Computed values

## MgCd2Zn3O6 in C222
DFT-PBE results
incompressibility: 113 GPa

## 1T-SnSe2 in P-3m1
PBE+D3(BJ) results
incompressibility: 34 GPa

## SnSiO₄ in P2₁, no. 4
MACE-MPA-0 (machine-learned potential) results
incompressibility: 31 GPa

## YSc₂InN₄ in P2/m, no. 10
PET-OMat-S (machine-learned potential) results
incompressibility: 173 GPa

## In₄GaAlAs₆ in Cm, no. 8
MACE-MPA-0 (machine-learned potential) results
incompressibility: 56 GPa

## In₂O₃ in R3̄, no. 148
DFT-PBEsol results
incompressibility: 131 GPa
measured: In2O3 (Ia-3): bulk modulus = 194 GPa (powder, XRD equation of state)

## cubic BaZrO₃, P4mm starting geometry
DFT-PBEsol results
incompressibility: 163 GPa

## MoRuN₂ in P3̄m1, no. 164
MACE-MPA-0 (machine-learned potential) results
incompressibility: 317 GPa

## clausthalite (PbSe)
PET-OMAD-S (machine-learned potential) results
incompressibility: 48 GPa
measured: bulk modulus = 54 GPa (cubic, from elastic constants)

## Cd₄STe₃ in Pmm2, no. 25
Stillinger-Weber (force field) results
incompressibility: 46 GPa

## SnSi9 in Cm
PET-OMat-S (machine-learned potential) results
incompressibility: 79 GPa

## WZ AlAs
PET-OMAD-S (machine-learned potential) results
incompressibility: 70 GPa
measured: AlAs (zincblende, F-43m): bulk modulus = 77 GPa

## rock-salt HfN in Fm3̄m, no. 225
AM05 results
incompressibility: 294 GPa
measured: bulk modulus = 260 GPa

## Ni₂NH in P4̄m2, no. 115
PET-OMAD-S (machine-learned potential) results
incompressibility: 176 GPa

## PbCdSeTe in R3m, no. 160
PET-OMat-S (machine-learned potential) results
incompressibility: 45 GPa

## HfSi₅N₈ in R3̄m, no. 166
MACE-MPA-0+D3(BJ) (machine-learned potential) results
incompressibility: 284 GPa

## BaEuNi₄P₄ in C2/m, no. 12
PET-OMat-S (machine-learned potential) results
incompressibility: 72 GPa

## GaAlN₂ in P4̄m2, no. 115
DFT-PBEsol results
incompressibility: 195 GPa

## GaAlP₂ in P3m1, no. 156, lattice fixed to that of GaAlAs₂
PET-MAD-S 1.6 (machine-learned potential) results
incompressibility: 51 GPa

## GaAl4Sb5 in I-4
PET-OMAD-S+D3(BJ) (machine-learned potential) results
incompressibility: 56 GPa

## AlSc₂N₃ in P3̄m1, no. 164
DFT-PBEsol results
incompressibility: 225 GPa

## LiZnAs in F-43m, on the lattice of LiZnP
DFT-PBE results
incompressibility: 87 GPa

## ZnZrO₃ in R3c, no. 161
SevenNet-l3i5 (machine-learned potential) results
incompressibility: 145 GPa

## FeCoNi2 in Pmma
EAM (force field) results
incompressibility: 160 GPa